First-principles data

When an ordered Ge<sub>0.5</sub>Si<sub>0.5</sub>O<sub>2</sub>(100) slab in Pmn2<sub>1</sub>, no. 31 (film 4.2 angstroms in thickness) is calculated with DFT-LDA, the electron affinity is 7.33 eV. We ran GGA-PBEsol on the (11-20) surface of CdZnSSe in R3m (8.1 Å film) and found that its electron affinity is 4.11 eV. We ran PBE0@PBE on a (010) slab of Ta<sub>2</sub>O<sub>5</sub> (tantalum pentoxide) in Cmmm, no. 65 (film 6.5 angstroms in thickness) and found that its electron affinity is 2.76 eV. As measured, Ta2O5 (phase not stated) has an electron affinity of 3.3 eV. When a sheet of MoSeTe in R3m (3 layers) is calculated with PBE+D3(BJ) (remark: doubtful), the electron affinity is 5.06 eV. When a Si<sub>3</sub>C(100) slab in Pmn2<sub>1</sub>, no. 31 (film 6.7 angstroms in thickness) is calculated with r2SCAN meta-GGA, the electron affinity is 4.63 eV. We ran GGA-PBE on a (110) slab of sinoite (disilicon dinitride oxide) (film 14.1 angstroms in thickness) and found that its electron affinity is 2.98 eV. We ran GGA-PBEsol on an ordered InP<sub>0.5</sub>As<sub>0.5</sub>(11-20) slab in P3m1, no. 156 (film 8.4 angstroms in thickness) and found that its electron affinity is 3.96 eV. We ran GGA-PBE on a (110)-oriented film of SnTiS<sub>4</sub> (thickness ≈ 8 Å, indices referred to the ordered cell) and found that its electron affinity is 5.46 eV. We ran PBE+D3(BJ) on a two-dimensional structure of ordered Hf<sub>0.75</sub>Ti<sub>0.25</sub>S<sub>2</sub> in P-3m1, no. 164 (3 layers thick) and found that its electron affinity is 5.58 eV. When an AlIn<sub>2</sub>As<sub>3</sub>(100) slab in I-4m2, no. 119 (film 4.2 angstroms in thickness) is calculated with HSE06@PBE, the electron affinity is 3.33 eV. We ran PBE+D3 on a two-dimensional structure of ordered GaSe<sub>0.5</sub>S<sub>0.5</sub> in P3m1, no. 156 (3 layers thick) (remark: doubtful) and found that its electron affinity is 4.07 eV. We ran optB88-vdW on a two-dimensional structure of ordered MoS<sub>0.5</sub>Te<sub>1.5</sub> in Pmc2<sub>1</sub>, no. 26 (number of layers: 1) (remark: doubtful) and found that its electron affinity is 3.70 eV. We ran GGA-PBEsol on the (110) surface of HfS2 in I-42d (7.8 Å film) (remark: doubtful: the cells may differ in a second way, such as a distortion that only some of them made, so their differences needn't come from the stated change) and found that its electron affinity is 4.87 eV. We ran RPBE on the (11-20) surface of ZnSnN2 in P3m1 (3.4 Å film) and found that its electron affinity is 4.05 eV. We ran PBE+D3(BJ) on a sheet of ZnGeBr6 in R3 (2 layers) (remark: doubtful: the reference from which the result counts may be unsound) and found that its electron affinity is 5.50 eV. When a (100)-oriented film of GaRbF<sub>4</sub> (slab thickness of about 7 Å, indexed in the ordered cell, F atoms nearest the surface replaced with H) is calculated with HSE06@PBE, the electron affinity is 0.81 eV. When a B<sub>3</sub>BiAsSb(11-20) slab in P3m1, no. 156 (film 7.3 angstroms in thickness) is calculated with GGA-PBE, the electron affinity is 4.38 eV. When a sheet of InGaSe2 in Cm (1 layer) is calculated with r2SCAN+rVV10, the electron affinity is 4.10 eV. We ran GGA-PBEsol on a Cu<sub>4</sub>OSe(110) slab in P-43m, no. 215 (film 13.2 angstroms in thickness) and found that its electron affinity is 4.77 eV. We ran r2SCAN meta-GGA on the (010) surface of Ag3In2BiO6 in C2/m (15.3 Å film) and found that its electron affinity is 3.33 eV. When a two-dimensional structure of PbBr<sub>2</sub> (lead bromide) in Cmce, no. 64 (number of layers: 1) is calculated with r2SCAN meta-GGA, the electron affinity is 4.06 eV. When a LiSi<sub>2</sub>N<sub>3</sub>(110) slab in Cmc2<sub>1</sub>, no. 36 (film 13.7 angstroms in thickness) is calculated with PBE+D3(BJ), the electron affinity is 1.88 eV. When a 4H-silicon carbide(10-10) slab in P6<sub>3</sub>mc, no. 186 (H-terminated 5.3 Å slab) is calculated with GGA-PBEsol, the electron affinity is 2.05 eV. We ran GGA-PBEsol on an In<sub>3</sub>PAsSb(100) slab in Imm2, no. 44 (film 4.4 angstroms in thickness) and found that its electron affinity is 3.73 eV. When the (11-20) surface of Cd2PI in R3m (8.7 Å film) is calculated with DFT-LDA, the electron affinity is 4.22 eV. When the (11-20) surface of Ga3Al2Sb5 in R3m (4.4 Å film) is calculated with GGA-PBE, the electron affinity is 3.80 eV. When an ordered MgS<sub>0.8</sub>Te<sub>0.2</sub>(100) slab in I-4m2, no. 119 (film 8.3 angstroms in thickness) is calculated with r2SCAN+rVV10, the electron affinity is 2.97 eV. When a two-dimensional structure of orthorhombic germanium monosulfide in Pnma, no. 62 (5 layers thick) is calculated with rVV10, the electron affinity is 3.68 eV. As measured, GeS (Pnma) has an electron affinity of 4.11 eV (photoemission ionisation energy minus band gap). We ran r2SCAN meta-GGA on the (11-20) surface of α-GeTe in R3m (8.4 Å film) and found that its electron affinity is 4.08 eV. Experimentally, GeTe (R3m) has an electron affinity of 4.2 eV (2e+20 carriers per cm³, from Al-Al2O3-GeTe junction, tunnelling). When a monoclinic zirconia(100) slab in P2<sub>1</sub>/c, no. 14 (film 10.1 angstroms in thickness) is calculated with PBE0@PBE, the electron affinity is 2.70 eV. Measurements on ZrO2 (phase not stated) find an electron affinity of 2.5 eV. We ran GGA-PBE on the (001) surface of orthorhombic Bi2Se3 in Pnma (5.7 Å film) and found that its electron affinity is 4.44 eV. We ran HSE06 hybrid DFT on a Ge<sub>2</sub>BiSbTe<sub>5</sub>(010) slab in Cm, no. 8 (film 6.2 angstroms in thickness) (remark: doubtful: differences from other cells or methods may come from unequal k-meshes, smearings or other settings) and found that its electron affinity is 3.76 eV.